DFT results

[r2SCAN+U+rVV10] Rb4Mg2FeCl11 (space group Amm2): energy of formation = -2.0 eV per atom
[r2SCAN] Mn4Ir4P (space group P4/nmm): energy of formation = -0.4 eV per atom
[PBE] PrIrCuGe2 (space group P4/nmm): bulk modulus = 117 GPa
[r2SCAN+rVV10] KNaSe (space group P-62m): net moment = 0.0 μB per atom
[r2SCAN] EuTh2MgP4 (space group R-3m): density = 6.48 g/cm³, energy above competing phases = 48 meV/atom, cohesive energy = 5.11 eV/atom, states at Fermi level = 0.38 per eV per atom
[HSE06] LaAsP4 (space group P-1): calculated band gap = 0.2 eV
[r2SCAN+U] cobalt dichloride (CoCl2) (space group I-42d): calculated band gap = 3.5 eV [measured: CoCl2 (R-3m): optical gap = 3.35 eV (single crystal, charge-transfer absorption edge)]
[r2SCAN+U] KCo2F6 (space group P21/m): calculated least direct gap = 2.12 eV
[r2SCAN+U] TlSr2CoO5 (space group P4/mmm): density = 7.04 g/cm³
[HSE06] lanthanum vanadate (LaVO4) (space group Cmcm): calculated band gap = 4.7 eV [measured: LaVO4 (monoclinic monazite, P21/c): band gap = 3.5 eV (powder)]
[HSE06] Bi8Te9 (space group R-3m): calculated band gap = 0.0 eV
[PBE] zirconium germanate (ZrGeO4) (space group I41/amd): volume = 12 Å³ per atom [measured: ZrGeO4 (I41/a): volume = 10.41 Å³/atom (diffraction)]
[HSE06] Nb3Sb2Te5 (space group I-43m): calculated band gap = 1.3 eV
[GW (G0W0 from r2SCAN)] magnesium sulphate (MgSO4) (space group I-4), start: r²SCAN: calculated band gap = 9.8 eV
[PBE] wolframite-type ScNbO4 (space group P2/c): volume = 12 Å³ per atom
[r2SCAN] Y2NiPbP (space group P63/mmc): volume = 22 Å³ per atom
[r2SCAN] KIr4ZnP4 (space group I-4m2): net moment = 0.0 μB per atom
[PBE] hafnium disulphide (HfS2) (space group P-3m1): density = 5.08 g/cm³, energy above competing phases = -85 meV/atom, cohesive energy = 5.75 eV/atom [measured: density = 6.18 g/cm³ (pycnometry)]
[PBE] Hf3Te2 (space group I4/mmm): shear modulus = 22 GPa, Young's modulus = 54 GPa
[r2SCAN] allabogdanite (diiron phosphide): magnetisation μ0M in r2SCAN = 1.07 T
[PBE] USb2O6 (space group C2/m): energy of formation = -2.1 eV per atom
[r2SCAN+rVV10] Na2Ni5Co2O14 (space group P-3): shear modulus = 36 GPa, Young's modulus = 96 GPa
[r2SCAN] RbNaCu2Se4 (space group P4/m): net moment = 0.0 μB per atom
[r2SCAN+U] Ba2NiRhO6 (space group Fm-3m), species: O2, start: crystal (remark: the crystal is unstable): energy to give off O2 = 0.92 eV per molecule
[DD-r2SCANH with spin-orbit coupling] yttrium oxybromide (YOBr) (space group P4/nmm): calculated band gap = 6.7 eV
[r2SCAN+rVV10] K3NbO2(O2)2 (space group Imm2): net moment = 0.0 μB per atom
[r2SCAN+U] Ni3Mn4O8 (space group R-3m): net moment = 0.4 μB per atom
[PBE] DyMg7 (space group Im-3m): bulk modulus = 37 GPa
[r2SCAN] Cs2Rb2IrO4 (space group C2/m): energy of formation = -1.3 eV per atom
[r2SCAN] LaPd6Al (space group I4/mmm): net moment = 0.0 μB per atom
[r2SCAN+rVV10] LiMnScSe3 (space group P6322): density = 4.81 g/cm³, energy above competing phases = 47 meV/atom, cohesive energy = 4.39 eV/atom
[r2SCAN linear response, Monte Carlo] Ac3BiFe4O12 (space group Pm): Néel temperature by linear response = 684 K